Computed values

1. Zr3Hf4C2N5 (I4mm, tetragonal), phosphorus at the nitrogen position (site 5 of 5), with 10% phosphorus: DFT-r2SCAN lattice parameter along the a axis 3.287 Å, c lattice constant 32.41 Å, ⟨dNN⟩ (dopant site, 6-fold coordination) 2.378 Å, per-atom volume change ΔV/V0 3.849 %
2. CuNi2Co (P4/mmm, tetragonal), manganese at the copper position, substitution level 1/8: SevenNet-0 (machine-learned potential) substitutional energy -0.30 eV
3. NiY2Ge6 (010) surface (Amm2, orthorhombic), 7.9 Å thick: DFT (LDA) work function 4.21 eV
4. ZnIr3Y2 (R-3m, rhombohedral), rhodium at the iridium position, substitution level 1/12: DFT-r2SCAN lattice parameter along the a axis 5.499 Å, c lattice constant 12.17 Å, ⟨dNN⟩ (dopant site, 12-fold coordination) 2.894 Å, per-atom volume change ΔV/V0 -0.051 %
5. NbGe2 (P6422), (0001) surface, 9.0 Å film: HSE12 (remark: doubtful: it includes the strain energy of another functional's geometry) surface energy 2.14 J/m²
6. CaPt3Si (I4mm), (100) surface, 4.0 Å film: r2SCAN+SOC theoretical VBM–CBM gap 0.00 eV
7. gamma-tellurium dioxide (P2_12_12_1, orthorhombic): DFT-HSE06 cell volume per atom 16.4 Å^3/atom [measured: volume 15.23 Å³/atom (diffraction)]
8. Sn2AuPd9 (P4/mmm, tetragonal), neutral tin vacancy, 24-atom supercell, elemental reference states: LAK (remark: doubtful: it includes the strain energy of another functional's geometry) defect formation energy 1.91 eV